How well do first-principles methods describe Ta5B6 (Cmmm)?

Volume: calculated: the RPA on the volume (on r²SCAN's orbitals) 10.6 Å³/atom; SevenNet-0 (machine-learned potential) 10.81 Å³/atom; r²SCAN+rVV10 10.58 Å³/atom; r²SCAN 10.64 Å³/atom; GGA-PBE 10.76 Å³/atom; PET-MAD-S 1.6 (machine-learned potential) 10.63 Å³/atom; GGA-PBEsol 10.52 Å³/atom | lab: 10.61 Å³/atom (diffraction)